We ran PBEsol on AuCuAl2Se4 (space group #82) and found that its bulk elastic modulus is 71 GPa. We ran PET-MAD-S 1.6+D3(BJ) (machine-learned potential) on Ca3At2I4 (space group #2) and found that its bulk elastic modulus is 13 GPa. We ran PET-OMat-S (machine-learned potential) on ordered Rb0.5K0.5MgAs (space group #99) and found that its bulk elastic modulus is 23 GPa. We ran HSE06 on Y2Rh2PbSi (space group #74) and found that its bulk elastic modulus is 90 GPa. When Y2PdAuAl4 (space group Amm2) is calculated with PBEsol, the bulk elastic modulus is 104 GPa. We ran MACE-MPA-0 (machine-learned potential) on PtNi2Cu3 (space group #187) and found that its bulk elastic modulus is 160 GPa. We ran PBEsol on La3As2Se (space group #71) and found that its bulk elastic modulus is 74 GPa. When FrRb3Br4 (space group #65) is calculated with PBEsol, the bulk elastic modulus is 13 GPa. When KLu2NbO6 (space group #146) is calculated with PBEsol, the bulk elastic modulus is 124 GPa. When ordered Cd0.5Zn0.5SiAs2 (space group #82) is calculated with PBEsol, the bulk elastic modulus is 71 GPa. We ran PBEsol on Ir2NiAgAl4 (space group Cmmm) and found that its bulk elastic modulus is 180 GPa. When Na3EuBi2S6 (space group #12) is calculated with PET-OMat-S (machine-learned potential), the bulk elastic modulus is 40 GPa. We ran MACE-MPA-0 (machine-learned potential) on CaAuZn2Pb (space group #107) and found that its bulk elastic modulus is 39 GPa. We ran SevenNet-l3i5 (machine-learned potential) on V2Mn3Si (space group #166) and found that its bulk elastic modulus is 181 GPa. We ran PET-OMat-S (machine-learned potential) on Ta8Cu (space group #139) and found that its bulk elastic modulus is 185 GPa. When CaZrO3 (Pnma) is measured, the bulk modulus is 154 GPa (high-pressure diffraction). We ran PBEsol on CaZrO3 (space group #148) and found that its bulk elastic modulus is 136 GPa. We ran PET-MAD-S 1.6 (machine-learned potential) on Ti6NbAlC4 (space group P-6m2) and found that its bulk elastic modulus is 163 GPa. When Rb2ThPbSeS3 (space group Pm) is calculated with SevenNet-0 (machine-learned potential), the bulk elastic modulus is 31 GPa. We ran PBEsol on CaAgN (space group #131) and found that its bulk elastic modulus is 87 GPa. When ordered W0.5Mo0.5Ge0.5Si1.5 (space group #38) is calculated with PET-MAD-S 1.6 (machine-learned potential), the bulk elastic modulus is 191 GPa. We ran PET-OMat-S (machine-learned potential) on Y2SnSe (space group R-3m) and found that its bulk elastic modulus is 59 GPa. When MgRuGa (space group #107) is calculated with HISS, the bulk elastic modulus is 90 GPa. We ran PET-OMAD-S+D3(BJ) (machine-learned potential) on BeZnCd4S6 (space group #8) and found that its bulk elastic modulus is 72 GPa. We ran r2SCAN on B5N3P2 (space group #44) and found that its bulk elastic modulus is 250 GPa. We ran rigid-ion Morse (force field) on BaSrSnO4 (space group Cmcm) and found that its bulk elastic modulus is 104 GPa. When In2Ga3P3S3 (space group #25) is calculated with MACE-MPA-0 (machine-learned potential), the bulk elastic modulus is 48 GPa. When VMnAl2 (space group F-43m) is calculated with PBEsol, the bulk elastic modulus is 178 GPa. We ran PBEsol on ZnAgSb (space group #129) and found that its bulk elastic modulus is 75 GPa. When ordered KAgSe0.5Te0.5 (space group #187) is calculated with PBEsol, the bulk elastic modulus is 29 GPa. When BeCdSn2Sb3As (space group #8) is calculated with PBEsol, the bulk elastic modulus is 51 GPa. We ran PBEsol on Y2Zn2Te (space group #187) and found that its bulk elastic modulus is 70 GPa. When PtRhCu6 (space group #123) is calculated with MACE-MPA-0 (machine-learned potential), the bulk elastic modulus is 147 GPa.